[PBE+D3(BJ)] CdI2-type Se₂Sn, P = 4 GPa: wavenumber of the lowest-lying optical phonon at the Brillouin zone centre (negative if imaginary) = 143.5 cm⁻¹
[PBE] layered hexagonal AlN, uniaxially strained by +1.2% along [0001]: atomic volume = 10 Å³ per atom [lab value: unstrained AlN (P63mc): volume 10.43 Å³/atom (diffraction)]
[PET-OMat-S+D3(BJ) (machine-learned potential)] ordered In₀.₅Ga₀.₅S₀.₂₅Se₀.₇₅ [P3m1], biaxially strained by -1% in the (0001) plane: atomic volume = 26 Å³ per atom
[SevenNet-l3i5 (machine-learned potential)] CoZn₃ [P4₂/mnm]: wavenumber of the lowest-lying optical phonon at the Brillouin zone centre (negative if imaginary) = 31.75 cm⁻¹
[PBE] Fe₅GaLa [Pnma]: magnetization M = 1.5 μB per atom
[PBEsol] Sc2O2Se [I4/mmm], at 15 GPa: volume change = -10.73 %
[LDA] protoenstatite (MgO₃Si): atomic volume = 10 Å³ per atom [lab value: volume 10.75 Å³/atom (diffraction)]
[PBEsol] S₂Ta, atomically thin sheet, biaxial strain ε∥ = +2.4% (remark: without LO-TO splitting): highest phonon wavenumber at q = 0 (without LO–TO splitting) = 387 cm⁻¹
[TPSS] HfKLaNbO₆ [F4̄3m], P = 4.5 GPa: calculated E_gap = 0.0 eV
[SevenNet-0+D3(BJ) (machine-learned potential)] ordered Mg₀.₂₅Cd₀.₂₅Zn₀.₅O [P3m1], uniaxially strained by +2.25% along [112̄0]: strain-induced change in total energy = 1.790 meV/atom, longitudinal stress in uniaxial tension (+) or compression (−) = 1.931 GPa
[HSE06@PBE] Sn2LaNbO6 [C2/m]: calculated Eg (direct) = 3.093 eV
[PBEsol] In₃P₂Sb [F222]: calculated E_gap = 0.0 eV
[PBE0@PBE] Bi2TeSe [P3m1], -1.5% uniaxial strain along [1-100] (remark: doubtful: the step to a band edge, which was taken from another method's bands, may not hold here): calculated Eg (direct) = 0.872 eV
[PBE] CsLiTaNbO6 [R3m]: directionally averaged hole effective mass (harmonic mean) = 1.663 m_0
[MACE-MPA-0+D3(BJ) (machine-learned potential)] wurtzite ZnTe [P63mc], -0.5% biaxial strain in the (0001) plane: strain-induced change in total energy = 0.460 meV/atom, average in-plane stress (tensile positive) = -0.519 GPa
[HSE06@PBE] BeCd₄Se₈Zn₃ [Pm]: calculated E_gap = 2.0 eV
[HSE06] ordered Sc₀.₅Ga₀.₅N [P3m1]: calculated E_gap = 3.5 eV
[revTPSS] CoFe₂Pt₂ [I4mm]: magnetization M = 1.6 μB per atom
[PBEsol] ordered W₀.₅Mo₀.₅N [Cc], biaxially strained by +1.5% in the (010) plane: near-Fermi-level density of states (DOS, window half-width ≈ 0.4 eV) = 0.409 states/eV per atom, strain-induced change in total energy = 9.994 meV/atom, average in-plane stress (tensile positive) = 10.75 GPa
[LDA] sphalerite-type CdTe (remark: without LO-TO splitting): highest phonon wavenumber at q = 0 (without LO–TO splitting) = 154 cm⁻¹ [lab value: highest zone-centre phonon 141 cm⁻¹ (Raman scattering)]
[PBEsol] FeLa₂O₆Ti [R3̄], biaxially strained by +1% in the (0001) plane: magnetization M = 0.4 μB per atom
[MACE-MPA-0 (machine-learned potential)] L10 FeNi [P4/mmm]: energy relative to the C2/m phase = -32.26 meV/atom
[r²SCAN] CGeSn₂ [P4̄m2], P = 6 GPa: atomic volume = 21 Å³ per atom
[r²SCAN] Au₇Bi₃In₃Sn₂ [P3m1]: near-Fermi-level density of states (DOS, window half-width ≈ 0.4 eV) = 0.404 states/eV per atom